Calculated properties

B2 AlIr in #221 by PET-MAD-S 1.6 (machine-learned potential) -> mean atomic volume 13.5 Å^3/atom
CrV4 in #166, -1% uniaxial strain along [0001] by SCAN -> computed E_gap 0.00 eV
AgC6F5 in Cmcm, +2.25% shear strain between [001] and [100] by HSE06+D3 -> computed minimum direct band gap 4.687 eV, harmonic average of the effective mass of holes over crystal directions 1.025 mₑ, E_strained − E_unstrained 0.109 meV per atom, tangential stress 0.077 GPa
GaV2C in #194, -0.5% uniaxial strain along [1-100] by DFT-HSE06 -> computed E_gap 0.00 eV
SnCoZr in #189 by DFT-r2SCAN -> mean atomic volume 17.4 Å^3/atom; vs measured: volume 17.48 Å³/atom (diffraction)
Mn2MgCl6 in #12 by MS-B86bl (remark: not the ground state) -> maximum spin magnetic moment on a single atom 4.533 μB
PbInAu4Ag2Mg4 in #10 by PET-OMat-S (machine-learned potential) -> modulus of rigidity (Hill average) 16.72 GPa, Young's modulus (Voigt–Reuss–Hill average) 46.15 GPa, VRH Poisson's ratio 0.380, polycrystalline longitudinal sound velocity 2.938 km/s, transverse wave speed cT in a polycrystalline solid 1.292 km/s, Debye temperature derived from elastic moduli 160.9 K
Sb2Si3S9 in P63/m, +2% biaxial strain in the (0001) plane, other dimensions held by r2SCAN+D3(BJ) -> avg. NN distance rNN 2.173 Å, shortest Sb–neighbor distance in the first coordination shell 2.484 Å, maximum first-shell bond length around antimony 2.484 Å